* GaN (gallium nitride) (P42/mnm, No. 136), under 8 GPa: Tersoff (force field) average volume per atom 11.7 Å^3/atom; vs lab value: GaN (P63mc) at ambient pressure: volume 11.52 Å³/atom (diffraction)